Q: What does HSE06 give for NbBiO4 (space group I4_1/a)?
A: The volume is 13.3 Å³ per atom.
As measured, NbBiO4 (P-1) has a volume of 13.55 Å³/atom (diffraction).

Q: What does EAM (force field) give for Fe2Ni3Al3 (space group Amm2)?
A: The volume is 12.8 Å³ per atom.

Q: What does PBEsol give for InGaP2 (space group P4/mmm)?
A: The volume is 18.5 Å³ per atom.

Task: estimate the r2SCAN+rVV10 result for ZrSSe (space group P2/m).
Answer: volume 24.3 Å³ per atom